Calculated properties

Cu$_{2}$SrSb$_{2}$ (P4/nmm) by hybrid DFT (HSE06) => computed bandgap 0.00 eV; vs expt.: band gap = 0 eV (a metal, no gap)
N$_{2}$S$_{3}$O$_{5}$ (Cm) by hybrid DFT (HSE06) => computed bandgap 3.75 eV
Lu$_{3}$BBi (Pm-3m) by DFT (r2SCAN) => computed bandgap 0.00 eV
Ag$_{2}$MgCs$_{2}$P$_{2}$ (C2/m) by hybrid DFT (HSE06) => computed bandgap 2.31 eV